Computed values

1. WReTe4 [P-6m2], at 3 GPa: r2SCAN meta-GGA density of states N(E) averaged over approximately E_F ± 0.2 eV 0.584 states/eV per atom
2. rhombohedral VLiF3 [R-3]: WC net magnetic moment μ 0.00 Bohr magnetons per atom
3. cuprite-type Ag2O: DFT (PBEsol) (remark: doubtful) C12 87.28 GPa
4. wurtzite BeSe [P63mc], +3% biaxial strain in the (0001) plane, other dimensions held: HSE06@PBE calculated smallest valence-to-conduction band gap at the same k-point 4.598 eV; vs lab value: unstrained BeSe (zincblende, F-43m): smallest direct gap = 5.5 eV (direct gap at zone centre)
5. RbAu3Se2 [P-3m1], +0.75% uniaxial strain along [0001]: DFT (PBE) lowest optical phonon frequency at Γ (imaginary shown as negative) 25.20 1/cm, mean high-frequency relative permittivity 5.652, polarization-averaged long-wavelength refractive index 2.377
6. SnTe, isolated sheet: DFT (PBE) electron affinity (EA) 3.41 eV
7. 4H-SiC [P63mc]: DFT-LDA calculated E_gap 2.17 eV; vs lab value: band gap = 3.26 eV (4H, below 5 K)
8. Eu12Co6In [Im-3]: PBE+U net magnetic moment μ 4.31 Bohr magnetons per atom
9. cubic ZrO2 [Fm-3m]: r2SCAN meta-GGA average volume per atom 11.0 Å³ per atom; vs lab value: volume = 10.99 Å³/atom (diffraction)
10. tetragonal Ru2NbTa [P4/mmm]: DFT (PBE) average volume per atom 16.1 Å³ per atom
11. monoclinic Mo5W3 [C2]: r2SCAN meta-GGA lattice parameter a 5.472 Å, unit-cell edge length b 17.87 Å, c-axis length 2.744 Å, ρ 13.55 g/cm3, ⟨d_NN⟩ 2.733 Å, angle between the a and c axes of the conventional cell 109.5 deg
12. monoclinic AgAu4 [C2/m], uniaxial ε_[010] = +1.5%, ε_⊥ = 0: EAM (force field) ΔE vs. the undeformed cell 2.316 meV/atom, σ_uniaxial (tensile > 0) 2.834 GPa